According to optPBE-vdW, SrRhZnIn(11-20) surface [R3m, rhombohedral] (film thickness 6.6 Å) has an electronic density of states near the Fermi level (within about 0.2 eV) of 0.617 states/eV per atom.
At the PBEsol level, Au2Al [Fmmm, orthorhombic] shows a length of lattice vector a of 4.701 Å, a cell parameter along the b axis of 4.707 Å, a density ρ of 14.45 g cm⁻³, an average nearest-neighbour interatomic distance of 2.721 Å and an avg. distance from Au to its 14 NNs of 2.956 Å.
According to r2SCAN+D3(BJ), the point defect Cl_Se (site 1 of 7) in ZrSn3SSe7 [P1, triclinic] (substitution level 1/14) has a ΔE_sub of -1.4 eV.
According to PET-OMat-S (machine-learned potential), ordered SrS0.2Se0.8 [I4/mmm, tetragonal] has a volume of 31 Å³ per atom.
According to rVV10, a neutral S vacancy (site 2 of 8) in Zr2WMoS8 [Pm] (24-atom cell) has an electronic density of states near the Fermi level (within about 0.4 eV) of 0.517 states/eV per atom.
According to PBEsol, NiAu4Zn3(110) surface [P4/mmm, tetragonal] (film thickness 8.8 Å) (remark: doubtful) has an electronic density of states near the Fermi level (within about 0.2 eV) of 0.397 states/eV per atom.
At the SCAN level, the neutral point defect V_Na in NaLi4NBr2 [R-3m, rhombohedral] (cell size N_atoms = 32) (remark: doubtful: the moment doesn't fit the electron count, so bands are partly filled on this k-mesh) shows a total spin moment per cell of 0.778 Bohr magnetons and a maximum spin magnetic moment on a single atom of 0.158 Bohr magnetons.
At the PBEsol level, the (110) surface of VMn2Ga [Fm-3m] (8.1 Å film) (remark: doubtful) shows a workfunction of 4.8 eV.
At the LDA level, a slab cut parallel to the (110) plane of CaNbRh2 (around 9 Å in thickness, indices relative to the ordered structure's axes, outermost Ca exchanged for Li) shows an electronic density of states near the Fermi level (within about 0.2 eV) of 0.977 states/eV per atom.
At the PBEsol level, YPd5Al2 [I4/mmm, tetragonal] shows an electronic density of states near the Fermi level (within about 0.2 eV) of 0.262 states/eV per atom.
According to HSEsol, the point defect Pd_Hf in rock-salt hafnium(IV) carbide [Fm-3m, cubic] (x_Pd = 6.25%) has an electronic density of states near the Fermi level (within about 0.4 eV) of 0.094 states/eV per atom.
At the LDA level, MgBiO3(11-20) surface [R-3, rhombohedral] (film thickness 11.1 Å) shows an ionization potential (IP) of 6.3 eV.
According to PBEsol, Zr8Bi(001) surface [I4/mmm, tetragonal] (film thickness 8.4 Å) has a workfunction of 3.7 eV.
At the HSE06 level, Ba2SrIrO6 [C2/m, monoclinic] shows a net magnetic moment μ of 0.3 μB per atom.
Experiment gives HgSrO2 (P3221) a volume of 20.14 Å³/atom (diffraction). At the r2SCAN level, HgSrO2 [R-3m] shows a volume of 20 Å³ per atom.
At the r2SCAN level, the point defect Pt_Rh (next to 6 Rh and 6 Ru) in Ru7Rh2Ni [P3m1, trigonal] (x_Pt = 25%) shows a length of lattice vector a of 2.699 Å, a cell parameter along the c axis of 21.21 Å, an average distance from the dopant site to its 12 nearest neighbors of 2.739 Å and a volume change per atom of 0.639 %.
At the HSE06 level, the (001) surface of RuAl2 [I4/mmm] (16.8 Å film) shows a workfunction of 3.0 eV.
According to mBEEF, Rh4Pt5 [I4/mmm, tetragonal] has a formation energy per atom of 0.0 eV atom⁻¹.
According to PBEsol, the neutral point defect V_La in MgLaPd2 [R-3m, rhombohedral] (cell size N_atoms = 64) has an electronic density of states near the Fermi level (within about 0.4 eV) of 0.468 states/eV per atom.
According to PET-OMAD-S (machine-learned potential), TiHf2NbC4 [R3m] has a formation energy per atom of -0.9 eV atom⁻¹.
At the r2SCAN level, SrIr4Ga2Ge4(001) surface [I-42m, tetragonal] (film thickness 13.4 Å) shows an average nearest-neighbour interatomic distance of 2.480 Å, a slab thickness between the outermost nuclei of 12.61 Å and a shortest nearest-neighbor distance of 2.358 Å.
According to LDA, the point defect N_O (4-fold site) in Ca2ScMoO6 [C2/m, monoclinic] (x_N = 8.33%) has an electronic density of states near the Fermi level (within about 0.4 eV) of 0.279 states/eV per atom, a total spin moment per cell of 0.000 Bohr magnetons and a maximum spin magnetic moment on a single atom of 0.000 Bohr magnetons.
According to r2SCAN+SOC, the (11-20) surface of Ca2BiS [R-3m] (6.0 Å film) has a surface energy γ of 0.8 J/m^2.
At the PBEsol level, the neutral point defect V_Ru in Nb2RuPd5 [Pbam, orthorhombic] (32-atom cell, chemical potentials of the pure elements) shows a defect formation enthalpy ΔH_f of 2.5 eV.
At the PBEsol level, the (100) surface of Pd2GeSi [P21] (9.8 Å film) shows an electronic density of states near the Fermi level (within about 0.2 eV) of 0.320 states/eV per atom.
According to MS-PBEl, the neutral point defect Y_Pd in Y2PdAuAl4 [Amm2, orthorhombic] (32-atom cell, chemical potentials of the pure elements) (remark: doubtful: it includes the strain energy of another functional's geometry) has a defect formation enthalpy ΔH_f of 4.6 eV.
At the MS-PBEl level, a neutral Ga-on-In antisite in In2Ga3As3Sb2 [Cm] (30-atom cell) shows a theoretical energy gap between occupied and unoccupied states of 0.000 eV.
According to MS-B86bl, a slab cut parallel to the (010) plane of chromium sesquioxide (film thickness ~8 Å) (remark: not the ground state) has an ionization potential (IP) of 4.0 eV.
At the r2SCAN+rVV10 level, a neutral Cu vacancy in Sc3Cu4Si4 [C2/m] (33-atom cell, from the pure elements) shows a defect formation enthalpy ΔH_f of 1.5 eV.
At the PET-OMAD-S (machine-learned potential) level, ordered In0.5Al0.5As0.5Sb0.5(110) surface [Pmn21, orthorhombic] (film thickness 15.0 Å) shows a surface energy γ of 0.5 J/m^2.
At the HSE06 level, Mn2Rh3Sb(10-10) surface [P-3m1, trigonal] (film thickness 7.5 Å) shows an electronic density of states near the Fermi level (within about 0.2 eV) of 0.408 states/eV per atom, a spin polarization near E_F of -23.23 % and a maximum spin magnetic moment on a single atom of 4.418 Bohr magnetons.
At the HSE06 level, the neutral point defect V_P (site 2 of 4) in In2Al5P4Sb3 [Cm, monoclinic] (cell size N_atoms = 70) shows a theoretical largest eigenvalue gap in the neighborhood of the Fermi level of 0.907 eV and a theoretical energy gap between occupied and unoccupied states of 0.000 eV.